Task: estimate the GGA-PBEsol result for lanthanum copper oxyselenide (space group P4/nmm, no. 129).
Answer: volume 17.4 Å³ per atom
In the lab, it shows a volume of 18.19 Å³/atom (diffraction).

Q: What does HSE06@PBE give for ordered AgIn₀.₅Al₀.₅Se₂ (space group I4̄, no. 82)?
A: The calculated smallest direct gap is 1.466 eV.

Q: What does GGA-PBE give for scheelite-type zirconium(IV) silicate (0 0 1) (8.0 Å slab)?
A: The ionization potential is 7.38 eV.

Q: What does PBE+D3(BJ) give for a two-dimensional (2D) nanosheet of Bi1 S1 Sb1 Te2 (space group R3m, no. 160) (3 monolayers)?
A: The calculated band gap is 0.35 eV.

Task: estimate the GGA-PBEsol result for the (0 1 0) face of Au₂Ag intermetallic (space group Immm, no. 71) (8.2 Å slab).
Answer: density of states within about 0.2 eV of the Fermi level 0.329 states/eV per atom

Q: What does GGA-PBEsol give for the (11-20) surface of CuPt-ordered Ga2AsSb (space group R3m) (4.2 Å film)?
A: The mean distance to the nearest neighbour is 2.470 Å, the distance between the film's outermost nuclei is 2.890 Å and the shortest distance between two atoms is 2.418 Å.

Task: estimate the r²SCAN result for pyrite-type palladium diarsenide (0 0 1) (11.9 Å slab).
Answer: calculated band gap 0.00 eV

Q: What does GGA-PBEsol give for an iron-for-cobalt substitution in NbCoSn intermetallic (space group I4̄m2, no. 119) (-1.5% (001) epitaxial strain, dopant fraction 1/8)?
A: The substitution energy is 0.91 eV.

Task: estimate the HSE06@PBE result for zincblende tin monocarbide (1 1 0) (10.7 Å slab, dangling bonds saturated with H).
Answer: ionization potential 4.92 eV

Task: estimate the PBE+D3(BJ) result for Sb substituting for Sn in ilmenite-type ZnSnO3 (space group R-3) (1 in 8) (remark: doubtful: it includes the strain energy of another functional's geometry).
Answer: substitution energy 1.71 eV

Task: estimate the WC result for the (0 0 1) face of TaMo₂ intermetallic (space group Cmcm, no. 63) (4.5 Å slab).
Answer: work function 4.27 eV

Task: estimate the MS2 result for the (0 0 1) face of titanium vanadium silicide TiVSi₄ (space group P2/c, no. 13) (11.5 Å slab).
Answer: work function 4.76 eV

Task: estimate the AM05 result for a neutral vacancy on the zinc sublattice in potassium zinc hydride K₃ZnH₅ (space group I4/mcm, no. 140) (relative to the pure elements, supercell of 36 atoms) (remark: doubtful: it includes the strain energy of another functional's geometry).
Answer: defect formation energy 3.15 eV

Q: What does GGA-PBE give for a neutral vacancy on the silicon sublattice (next to 4 Si) in Ge1 Si5 (space group Imm2, no. 44) (supercell size: 30 atoms, chemical potential limit: Si-rich) (remark: doubtful: it includes the strain energy of another functional's geometry)?
A: The defect formation energy is 3.49 eV.

Q: What does r²SCAN give for ordered InAs₀.₈Sb₀.₂ (1 0 0) (space group I4̄m2, no. 119) (6.6 Å slab)?
A: The ionization potential is 4.88 eV.

Task: estimate the GFN1-xTB (tight binding) result for an antimony-for-germanium substitution in C1 Ge2 Si1 (space group P4̄m2, no. 115) (on 1 of 16 sublattice sites).
Answer: density of states within about 0.4 eV of the Fermi level 0.161 states/eV per atom